DFT results

Compound & Symmetry & System & expt. & Functional & Remark & Result \\
\hline
La-123 (Ba$_2$LaCu$_3$O$_7$) & - & - & - & DFT (PBEsol) & - & distance from lanthanum to the furthest atom in its first coordination sphere 2.500 angstrom \\
NiS & Fm$\bar{3}$m & +0.5% equibiaxial strain in (001) & unstrained NiS (R3m): volume 13.96 Å³/atom (diffraction) & r2SCAN meta-GGA & - & V/N 13 Å^3/atom \\
GeSc2Se2Te2 & Imm2 & - & - & HSE06 hybrid DFT & - & calculated smallest valence-to-conduction band gap at the same k-point 0.948 eV \\
Ta$_2$O$_5$ & Pmmn & - & Ta2O5 (Amm2): band gap 4.0 eV (powder, diffuse reflectance) & HSE06@PBE & - & calculated smallest valence-to-conduction band gap at the same k-point 4.703 eV \\
FeRu & Pm$\bar{3}$m & +1% equibiaxial strain in (001) & - & RPBE & - & N(E) within ~0.4 eV of E$_F$ 0.950 states/eV per atom; max. atomic spin moment m$_s$ 2.590 μ_B \\
Ti2NbMoN4 & P3m1 & - & - & SevenNet-l3i5 (machine-learned potential) & without LO-TO splitting & ω$_{max}$(Γ) 654 cm^-1 \\
Sc3TaO7 & C2221 & +1.6% biaxial strain in the (010) plane & - & DFT-LDA & - & calculated smallest valence-to-conduction band gap at the same k-point 3.358 eV \\
YScIn2N4 & R-3m & -1.5% uniaxial strain along [11-20] & - & r2SCAN meta-GGA & - & lowest zone-center optical phonon frequency (negative if imaginary) 84.08 cm^-1; average electronic part of the relative permittivity 7.998; mean long-wavelength refractive index 2.828 \\
HfZr3O8 & Cmmm & - & - & DFT (PBEsol) & - & conduction-band effective mass 0.79 mₑ \\
Cs3RbF4 & Cmmm & - & - & HSE06@PBE & - & calculated smallest valence-to-conduction band gap at the same k-point 7.226 eV \\
La$_2$Zr$_2$O$_7$ pyrochlore & - & uniaxial [001] strain of +4.5% & - & RPBE & - & hole eff. mass (directional harmonic avg.) 0.821 mₑ \\
Na$_2$CuClBr$_2$ & P3m1 & - & - & DFT (PBEsol) & - & conduction-band effective mass 0.29 mₑ \\